Cu1 Mg1 Pd2 (space group Fm-3m, No. 225), (110) surface, 8.6 Å film by GGA-PBEsol => N(E) within ~0.2 eV of EF 0.248 states/eV per atom
In1 Pd2 Sb1 (space group P2₁/c, No. 14) by SevenNet-l3i5 (machine-learned potential) => lowest Γ-point phonon frequency excluding acoustic modes (imaginary reported as negative) 48.88 cm^-1
Co1 Rh1 (space group P2/m, No. 10) by LDA (remark: doubtful: it includes the strain energy of another functional's geometry) => E_form 0.09 eV per atom
Ba1 P1 Zn1, (010) film, about 12 Å thick (on the ordered crystal's own axes), with Cd for the outermost Zn by HSEsol => electron affinity χ 2.63 eV
Rb2TeCl6 (space group I4/m), (101) surface, 11.8 Å film by r²SCAN => calculated band gap 2.88 eV; vs observed: bulk Rb2TeCl6 (Fm-3m): optical gap 2.38 eV (300 K, diffuse reflectance)
epsilon-iron monosilicide (space group P2₁3, No. 198), W(Fe), 1 in 16 by LDA (remark: doubtful: the moment doesn't fit the electron count, so bands are partly filled on this k-mesh) => M_tot per cell 2.568 Bohr magnetons, largest local magnetic moment (spin contribution) 0.391 Bohr magnetons
As2 Cu2 Sr1, (100) film, about 11 Å thick (on the ordered crystal's own axes) by GGA-PBEsol => N(E) within ~0.2 eV of EF 0.325 states/eV per atom
Al2 Au1 Cu3 (space group C2/c, No. 15), Pt(Au), 1 in 8 by GGA-PBEsol => N(E) within ~0.4 eV of EF 0.209 states/eV per atom
Au1 Cu2 Pd4 Sn1 (space group Amm2, No. 38) by GGA-PBEsol => calculated band gap 0.00 eV
Au1 In1 Pd2 Sn2 (space group P-3m1, No. 164), (10-10) surface, 7.9 Å film by r²SCAN+SOC (remark: doubtful) => N(E) within ~0.2 eV of EF 0.345 states/eV per atom
Ge1 La1 Rh1 (space group C2/m, No. 12) by GGA-PBEsol => N(E) within ~0.2 eV of EF 0.459 states/eV per atom, G_VRH 34.95 GPa, isotropic Young's modulus in the Voigt–Reuss–Hill (VRH) scheme 91.75 GPa, VRH Poisson's ratio 0.313, longitudinal sound velocity vl (polycrystalline) 3.969 km/s, speed of sound (shear waves, polycrystal) 2.072 km/s
F6 In2 Zr1 (space group P-3m1, No. 164) by rVV10 => calculated largest gap near EF 3.415 eV, calculated energy gap between occupied and unoccupied states 3.415 eV
Cl6 Ho1 Na3 (space group P2₁/c, No. 14), (001) surface, 5.0 Å film by PET-OMat-S (machine-learned potential) => surface formation energy 0.17 J m⁻²
Al1 Au5, (10-10) film, about 13 Å thick ({11-20} on the underlying hexagonal axes), with Cu for the outermost Au by r²SCAN => N(E) within ~0.2 eV of EF 0.337 states/eV per atom
Pt1 Rh2 Ru1 (space group I-4m2, No. 119), (100) surface, 9.5 Å film by PET-OMAD-S (machine-learned potential) => surface formation energy 2.68 J m⁻²
Cr1 O2 Sn1 (space group P6₃/mmc, No. 194) by r²SCAN => spin polarisation of the electronic states near the Fermi level 9.19 %, largest local magnetic moment (spin contribution) 2.628 Bohr magnetons
Sr2ZnAsBi (space group P21/m), neutral Ar interstitial, 30-atom cell, from the pure elements by mBEEF (remark: doubtful: it includes the strain energy of another functional's geometry) => defect formation enthalpy ΔHf 1.98 eV
Co1 F5 Mg1 (space group C2/c, No. 15), V(Co)×, 28-atom cell by r²SCAN+rVV10 (remark: not the ground state) => M_tot per cell 15 Bohr magnetons, largest local magnetic moment (spin contribution) 3.380 Bohr magnetons
RhSi2 (space group C2/m), Au substituting for Rh (site 2 of 2), 1 in 12 by PET-OMat-S (machine-learned potential) => ΔE_sub 1.90 eV
C2 P1 Sn1 Ta4 (space group P-6m2, No. 187), (11-20) surface, 6.5 Å film by GGA-PBEsol => calculated band gap 0.00 eV
Ge3 Mg8 Si1 (space group Pm-3m, No. 221) by WC => E_form -0.26 eV per atom
TaCuZn2 (space group P4mm) by r²SCAN => unit cell dimension a 2.821 angstrom, c lattice constant 7.133 angstrom
Au16 Pd1 Pt3 U4 (space group P-43m, No. 215) by r²SCAN (remark: doubtful: it includes the strain energy of another functional's geometry) => alloy formation enthalpy from the F-43m parent compounds UPdAu₄ and UPtAu₄ -57.42 meV/atom
IrCoNiAl3 (space group Amm2), (010) surface, 6.2 Å film by r²SCAN => mean distance to the closest neighbouring atom 2.476 angstrom, slab thickness d between the centres of the outermost atoms 4.238 angstrom, minimum interatomic distance 2.426 angstrom